Computed values

compound, space group, case, theory, remark, result, experiment
Y2GaSn2As, "Amm2, No. 38", "(010) face, 8.8 Å film", DFT (PBEsol), doubtful: it includes the strain energy of another functional's geometry, surface formation energy 0.8 J m⁻², -
SrSi2, "P-3m1, No. 164", "(11-20) face, 7.9 Å film", DFT (PBEsol), -, surface formation energy 0.7 J m⁻², -
CaHfSi2, "Amm2, No. 38", "(010) face, 6.0 Å film", DFT (PBEsol), -, WF 3.2 eV, -
Hf2ZrNbO8, Amm2, -, DFT (r2SCAN), doubtful, density of states within about 0.4 eV of the Fermi energy 0.304 states/eV per atom, -
cuprite Cu2O, -, "(111) face, 12.2 Å film", PBEsol+U, -, ionization potential (IP) 5.2 eV, "ionisation energy 5.78 eV ((111) face, 90 K, 6 eV laser photoemission)"
Ge2SiN4, "P21/m, No. 11", -, HSE06@PBE, -, calculated electronic band gap 4.3 eV, -
NbSSe, P-3m1, -, optB88-vdW, -, density of states within about 0.2 eV of the Fermi energy 0.902 states/eV per atom, -
orthorhombic AgInS2, -, "(010) face, 4.1 Å film", DFT (r2SCAN), -, electron affinity χ 3.8 eV, -
Cu3Au-type TiZn3, -, "(111) face, 8.9 Å film", optB86b-vdW, doubtful: it includes the strain energy of another functional's geometry, surface formation energy 1.6 J m⁻², -
Ti2ZrSSe5, P3m1, "neutral Se interstitial, 36-atom cell, from the pure elements", DFT (PBE), doubtful: it includes the strain energy of another functional's geometry, ΔEf 2.6 eV, -
K3GaCl6, "Fm-3m, No. 225", -, PET-OMat-S (machine-learned potential), -, V/N 31 Å3/atom, -
Ga3NO3, "P63/m, No. 176", -, DFT (PBEsol), -, V/N 13 Å3/atom, -